Q: What does r2SCAN give for VWIrNi (Pmmm)?
A: The ρ(300 K) is 13 μΩ·cm.

Task: estimate the PBEsol result for SbTiZr (P4/nmm).
Answer: wavenumber of the lowest-lying optical phonon at the Brillouin zone centre (negative if imaginary) 71.74 1/cm, ab-plane electron-phonon resistivity at room temperature 18.93 μΩ·cm, ρ_c (phonon-limited, 300 K) 54.44 μΩ·cm, electron-phonon coupling strength λ 0.221 and electron MFP at room temperature 7.306 nm

Q: What does LDA give for AlCu4ScTiZn (P4/mmm) (remark: doubtful: it includes the strain energy of another functional's geometry)?
A: The formation energy is -0.3 eV per atom.

Task: estimate the PBE0 result for double perovskite Ba2NbO6Sc.
Answer: calculated smallest direct gap 4.961 eV

Task: estimate the PBEsol result for chalcostibite CuS2Sb (-0.5% uniaxial strain along [001]).
Answer: strain-induced change in total energy 0.110 meV atom⁻¹ and axial stress under uniaxial loading (tensile positive) -0.357 GPa

Q: What does PBEsol give for Ta5V2 (R-3m)?
A: The elastic stiffness constant C33 is 276.7 GPa, the elastic stiffness constant C44 is 62.23 GPa, the Poisson's ratio from the Hill-averaged bulk and shear moduli is 0.363, the longitudinal sound velocity v_l (polycrystalline) is 4.419 km s⁻¹, the polycrystalline transverse sound velocity is 2.051 km s⁻¹ and the elastic-constant Debye temperature T_D is 270.9 K.

Task: estimate the r2SCAN result for ordered Mg0.75Zn0.25Te (P-43m) (+4.5% biaxial strain in the (111) plane, other dimensions held).
Answer: strain-induced change in total energy 35.23 meV atom⁻¹ and mean biaxial stress (tension positive) 3.509 GPa

Task: estimate the PBEsol result for Ru6Zn4SiGe (C2/m).
Answer: atomic volume 13 Å³ per atom

Task: estimate the r2SCAN result for CdMg2O3 (P4_2/mmc).
Answer: atomic volume 16 Å³ per atom

Q: What does HSE06 give for MgO6P2 (P-31m)?
A: The formation energy is -2.3 eV per atom.

Q: What does r2SCAN+SOC give for rhombohedral AlLaO3 (+2.4% uniaxial strain along [1-100])?
A: The calculated E_g is 4.0 eV.
In the lab, unstrained AlLaO3 (R-3c) shows a band gap of 5.6 eV (single crystal, optical measurement).

Q: What does r2SCAN+rVV10 give for Se2SnTe2Zr (P3m1)?
A: The formation energy is -0.8 eV per atom.

Task: estimate the rev-vdW-DF2 result for BaScAgS2Se (Cmcm) (at 3 GPa).
Answer: atomic volume 23 Å³ per atom

Task: estimate the HSE06 result for GeMn2 (P6_3/mmc) (+1% biaxial strain in the (0001) plane) (remark: doubtful).
Answer: atomic volume 17 Å³ per atom

Q: What does SevenNet-0 (machine-learned potential) give for B2CdGeO6 (R-3)?
A: The atomic volume is 10 Å³ per atom.

Q: What does vdW-DF3-opt1 give for AgAlHg2S4 (I-42m)?
A: The average electron effective mass is 0.08 mₑ.

Task: estimate the PET-OMAD-S (machine-learned potential) result for Br2CaZn (R-3m).
Answer: atomic volume 38 Å³ per atom

Q: What does r2SCAN give for AgGeSb (P63mc)?
A: The formation energy is 0.3 eV per atom.

Q: What does r2SCAN give for InMg3Ni2Sc4 (Amm2)?
A: The atomic volume is 20 Å³ per atom.

Q: What does r2SCAN give for Ca2SSe2Zn (Cmc2_1)?
A: The formation energy is -1.7 eV per atom.

Task: estimate the PBEsol result for F2K3N4Rb (Cm) (at 15 GPa) (remark: without LO-TO splitting).
Answer: highest Γ-point phonon frequency 1953 1/cm

Q: What does HISS give for Ni3Sn (I4/mmm)?
A: The atomic volume is 12 Å³ per atom.
Measurements on Ni3Sn (Fm-3m) find a volume of 13.37 Å³/atom (diffraction).

Task: estimate the PBEsol result for Al3Cd2Sr (P6/mmm).
Answer: atomic volume 22 Å³ per atom

Task: estimate the rSCAN result for Tl2ZrCl4Br2 (C2/m).
Answer: average electron effective mass 1.85 mₑ